Simulation summary

graphite (C) (space group P63/mmc, No. 194), +1.5% biaxial strain in the (0001) plane by GFN1-xTB (tight binding) → volume per atom 8.8 Å³ per atom [experiment: unstrained C (P63/mmc): volume = 8.82 Å³/atom (diffraction)]
Heusler ZrCu2Al by WC → volume per atom 14.8 Å³ per atom
rock-salt PbS, at 4 GPa by PET-OMAD-S (machine-learned potential) → volume per atom 24.1 Å³ per atom [experiment: PbS (Fm-3m) at ambient pressure: volume = 25.91 Å³/atom (150 K, diffraction)]
AlBNP (space group P3m1, No. 156), -1% uniaxial strain along [1-100] by PET-MAD-S 1.6+D3(BJ) (machine-learned potential) → volume per atom 11.3 Å³ per atom
cubic BAs (space group F-43m, No. 216) by DFT (PBEsol) → volume per atom 13.6 Å³ per atom [experiment: volume = 13.63 Å³/atom (diffraction)]
ScBr3 (space group Pm-3m, No. 221) by DFT (PBE) → volume per atom 37.3 Å³ per atom
AlB2-type ZrB2 (space group P6/mmm), -1.6% biaxial strain in the (11-20) plane by DFT (PBEsol) → volume per atom 9.8 Å³ per atom [experiment: unstrained ZrB2 (P6/mmm): volume = 10.18 Å³/atom (diffraction)]
Pt2Ga3 (space group P-3m1) by AM05 → volume per atom 16.4 Å³ per atom [experiment: volume = 15.95 Å³/atom (diffraction)]
WNbC (space group R3m, No. 160) by DFT (r2SCAN) → volume per atom 13.2 Å³ per atom
zinc-blende InP (space group F-43m), -1.5% biaxial strain in the (001) plane by PET-MAD-S 1.6 (machine-learned potential) → volume per atom 25.4 Å³ per atom [experiment: unstrained InP (F-43m): volume = 25.03 Å³/atom (diffraction)]
MgHgS2 (space group P-4m2, No. 115), -1% biaxial strain in the (001) plane by DFT (PBEsol) → volume per atom 23.8 Å³ per atom
Cd2BeSeTe2 (space group I-4m2, No. 119) by DFT (PBEsol) → volume per atom 28.0 Å³ per atom